Compound  Space group  System  Method  Remark  Result  experiment
orthorhombic PtNiGeSi  Pmn21, No. 31  -  DFT-PBE  doubtful: it includes the strain energy of another functional's geometry  E_form -0.48 eV per atom  -
triclinic SnGeBi4Te8  P-1, No. 2  -  r2SCAN+rVV10  -  calculated largest E_g near the Fermi energy 0.734 eV; calculated gap between the highest occupied and lowest unoccupied levels 0.734 eV  -
Ga2Al3P3As2  Cm  (010) surface, 5.9 Å film  DFT-PBEsol  -  E_vac − E_CBM 5.14 eV  -
rhombohedral Zr3MoC4  R-3m, No. 166  B_C (next to 3 Mo and 3 Zr), doped with 25% boron  TPSS  -  electronic density of states near the Fermi level (within about 0.4 eV) 0.260 states/eV per atom  -
monoclinic HfZrO4  P21/m, No. 11  F_O (site 3 of 4), doped with 12.5% fluorine  DFT-PBEsol  -  net spin magnetisation per cell 1 μB; maximum local spin moment 0.288 μB  -
trigonal Y2O2S  -  -  DFT-PBE  -  V/N 16.6 Å³ per atom  -
L12 Ni3Fe  Pm-3m  -  MEAM (force field)  -  V/N 11.2 Å³ per atom  volume = 11.14 Å³/atom (diffraction)
trigonal Al2PAs  P3m1, No. 156  Vac_As^×, 36-atom supercell, referenced to the pure elements  DFT-PBEsol  -  ΔE_f 3.60 eV  -
GeSiN2O  P21  (100) surface, 4.8 Å film  DFT (LDA)  -  E_vac − E_CBM 4.54 eV  -
trigonal Ir2ZnSi2  P-3m1, No. 164  -  WC  -  electronic density of states near the Fermi level (within about 0.2 eV) 0.315 states/eV per atom  -
TaZrN  -  (100)-cut slab, ~8 Å thick, outermost Zr replaced by Al  DFT-PBE  -  calculated band gap E_g 0.00 eV  -
rhombohedral Tl2ClBr  R-3m, No. 166  -  DFT-PBEsol  -  elastic modulus C33 26.17 GPa; elastic modulus C44 15.14 GPa; ν_VRH 0.351; longitudinal sound velocity v_l (polycrystalline) 2.227 km/s; S-wave velocity of the polycrystalline material 1.066 km/s; Θ_D (elastic) 111.0 K  -
trigonal Al4N3P  P3m1, No. 156  Vac_N^× (site 1 of 3), 32-atom supercell  DFT-PBE  -  electronic density of states near the Fermi level (within about 0.4 eV) 0.138 states/eV per atom  -
rhombohedral SiC(11-20) slab  R-3m, No. 166  thickness t = 4.6 Å  hybrid DFT (HSE06)  -  calculated band gap E_g 0.00 eV  bulk SiC (6H, P63mc): band gap = 3.0 eV (298 K)
monoclinic Ag2CuSn(010) slab  P21/m, No. 11  thickness t = 9.1 Å  DFT-PBEsol  -  electronic density of states near the Fermi level (within about 0.2 eV) 0.259 states/eV per atom  -
ferroelectric LiTaO3(11-20) slab  R3c, No. 161  thickness t = 7.8 Å  WC  -  calculated band gap E_g 3.07 eV  bulk LiTaO3 (R3c): band gap = 4.8 eV (powder, UV-vis diffuse reflectance)